DFT results

With N12, we obtain for Pu$_{3}$Si$_{2}$ [P4/mbm, No. 127] a density of states within about 0.2 eV of the Fermi level of 3.493 states/eV per atom, a spin polarisation near the Fermi level of 75.89 % and a largest spin moment on one atom of 5.111 μB.
Calculations on ordered Sn$_{0.75}$Si$_{0.25}$SSe [P2/m, No. 10] (under biaxial strain of +1.5% in the (100) plane, other dimensions fixed) with rev-vdW-DF2 yield a hole mass (harmonic mean over directions) of 0.854 m_e, an energy relative to the unstrained cell of 4.651 meV/atom and a mean in-plane stress, positive in tension of 2.101 GPa.
Calculations on Y4N2STeSe [P1] with hybrid DFT (HSE06) yield a calculated band gap of 1.84 eV.
Calculations on C$_{16}$H$_{16}$N$_{2}$Se$_{4}$ [P-1, No. 2] with HSE06+D3(BJ) yield a mean electron mass of 1.92 m_e.
Calculations on Li$_{2}$PdSe$_{2}$ [Cmc2$_{1}$, No. 36] with DFT (PBEsol) (remark: without LO-TO splitting) yield a top optical phonon of 316 cm-1.
With OFR2, we obtain for CoHfF$_{6}$ [R-3, No. 148] (remark: doubtful: the cell isn't fully relaxed) a density of states within about 0.2 eV of the Fermi level of 0.692 states/eV per atom, a spin polarisation near the Fermi level of -100 % and a largest spin moment on one atom of 2.712 μB.
With SevenNet-l3i5 (machine-learned potential), we obtain for Au$_{7}$Zn$_{2}$ [P-31m, No. 162] an energy of formation of -0.11 eV/atom.
Calculations on Pt$_{5}$Cu$_{3}$ [P4/mmm, No. 123] with DFT (r2SCAN) yield an energy of formation of -0.12 eV/atom.
With MGGAC, we obtain for HgSnSe [P4/nmm, No. 129] a reflectance at 589 nm of 55.23 %, a refractive index at 193 nm of 0.771 and an extinction coefficient at 193 nm of 1.741.
Calculations on rhombohedral BiFeO3 [R3c] (+2% biaxial strain in the (11-20) plane, other dimensions held) with HISS (remark: doubtful: the k-points may have missed a band edge, or a crossing of bands) yield a calculated band gap of 4.37 eV.
With DFT (PBEsol), we obtain for NaSrHfNbO$_{6}$ [F-43m, No. 216] ((001) in-plane biaxial strain of +3%) a calculated smallest direct gap of 2.317 eV.
Calculations on CdI$_{3}$ [C2, No. 5] with TASK yield a hole mass (harmonic mean over directions) of 1.401 m_e.
As measured, unstrained KTaO3 (Pm-3m) has a smallest direct gap of 4.35 eV (single crystal, spectroscopic ellipsometry). With HSEsol, we obtain for cubic perovskite KTaO$_{3}$ ((110) in-plane biaxial strain of +0.5%) a calculated smallest direct gap of 4.016 eV.
With hybrid DFT (HSE06), we obtain for ordered Ge$_{0.2}$Sn$_{0.8}$S$_{0.4}$Te$_{0.6}$ [I4/mmm, No. 139] a calculated band gap of 0.00 eV.
With DFT (r2SCAN), we obtain for Ta$_{8}$Nb$_{3}$ [C2/m, No. 12] a shortest distance from Nb to its first shell of neighbours of 2.822 Å and a longest distance from Nb to its first shell of neighbours of 2.871 Å.
With hybrid DFT (HSE06), we obtain for Na$_{4}$GaCl$_{5}$ [C2/m, No. 12] a shortest distance from Cl to its first shell of neighbours of 2.805 Å and a longest distance from Cl to its first shell of neighbours of 2.997 Å.
With WC, we obtain for ordered Mg$_{0.8}$Hg$_{0.2}$S$_{0.4}$Te$_{0.6}$ [Cm, No. 8] a calculated smallest direct gap of 1.314 eV.
Calculations on MgSc$_{2}$O [R-3m, No. 166] with DFT-LDA yield a volume of 16.3 Å³/atom.
With r²SCAN+rVV10, we obtain for Mo$_{3}$VS$_{8}$ [Cmcm, No. 63] a volume of 17.7 Å³/atom.
Calculations on C$_{11}$H$_{15}$CuCl$_{2}$N$_{2}$O$_{2}$ [P1, No. 1] (at 4 GPa) with HSE06+D3(BJ) (remark: doubtful) yield a hole mass (harmonic mean over directions) of 3.349 m_e.
With DFT-LDA, we obtain for Ba2MgMoO6 [P4/mmm] (P4/mmm order with 67% unlike pairs) (remark: doubtful: it includes the strain energy of another functional's geometry) an energy relative to the Fm-3m order of 83.56 meV/atom.
With DFT (r2SCAN), we obtain for GaGeSb [P-3m1, No. 164] an energy of formation of -0.07 eV/atom.
With MACE-MPA-0 (machine-learned potential), we obtain for V7Cu [I4/mmm] a shear modulus (Hill average) of 46.08 GPa, a Young's modulus (Hill average) of 126.0 GPa, an elastic constant C11 of 226.6 GPa, an elastic constant C12 of 126.1 GPa, an elastic constant C13 of 126.1 GPa and an elastic constant C33 of 210.1 GPa.
With r²SCAN+D3(BJ), we obtain for C$_{14}$H$_{8}$AuAs$_{6}$O$_{2}$ [P-1, No. 2] (at 3 GPa) a density of states within about 0.4 eV of the Fermi level of 0.108 states/eV per atom.